Calculated properties

We ran r2SCAN on Sr2ZnGa3 (Pmm2) and found that its cell volume per atom is 26 Å3/atom.
When CsZnTlCl4 (I4mm) is calculated with r2SCAN, the lowest ω_opt(Γ) (< 0 if imaginary) is 21.45 cm⁻¹.
We ran LDA (VWN) on trigonal TiPt2S2Se4 (P3m1, #156) (-1.5% biaxial strain in the (0001) plane) and found that its calculated band gap E_g is 0.0 eV.
We ran r2SCAN on orthorhombic Cs2Na2PoTe (Imma, #74) and found that its cell volume per atom is 42 Å3/atom.
We ran LDA on orthorhombic Ni2InSn (Cmcm, #63) (remark: doubtful: it includes the strain energy of another functional's geometry) and found that its formation energy is -0.1 eV atom⁻¹.
When Ta5W (P-3m1) is calculated with SevenNet-0 (machine-learned potential) (remark: without LO-TO splitting), the highest Γ-point phonon frequency is 130 cm⁻¹.
We ran r2SCAN on orthorhombic Sn3Si6C (Imm2, #44) (+3% biaxial strain in the (001) plane) and found that its cell volume per atom is 23 Å3/atom.
When tetragonal CGe2Pb5 (I-42m, #121) is calculated with PBEsol+D3(BJ), the calculated band gap E_g is 0.0 eV.
We ran PBEsol+DMFT on orthorhombic Li3RhO4 (Cmmm, #65) (-1% biaxial strain in the (010) plane) and found that its maximum long-time d-shell magnetic moment in the paramagnetic phase is 1.048 μB and its largest instantaneous d-shell magnetic moment is 1.677 μB.
We ran r2SCAN+D3(BJ) on rhombohedral ZrSn2S3Se3 (R3, #146) and found that its calculated band gap E_g is 0.7 eV.
When cubic Ba2GaTaO6 (Fm-3m, #225) is calculated with r2SCAN+D3(BJ)-ATM, the calculated minimum direct energy gap is 4.481 eV.
When Ti2V3Mn (R-3m) is calculated with HSE06 (remark: without LO-TO splitting), the highest Γ-point phonon frequency is 359 cm⁻¹.
When cubic Mn4Rh4BiSb3 (P-43m, #215) is calculated with PBEsol, the lattice parameter along the a axis is 6.046 Å, the mass density is 9.060 g/cm³ and the mean nearest-neighbour distance is 2.598 Å.
We ran SCAN on WMoPt2 (P4/mmm) and found that its cell volume per atom is 15 Å3/atom.
We ran sX-LDA on M'-yttrium tantalate (P2/c, #13) (+4.5% shear strain between [010] and [100]) and found that its calculated minimum direct energy gap is 5.709 eV. In the lab, unstrained YTaO4 (C2/c) shows an optical gap of 5.0 eV (single crystal, absorption edge from Tauc plots of polarized transmittance).
We ran PBEsol on orthorhombic CrFe2Pd2 (Fmmm, #69) (remark: doubtful: the cell and its end members may not have kept one structure) and found that its formation energy referenced to the I4/mmm phases of Cr3Pd2 and Fe3Pd2 is 51.41 meV per atom.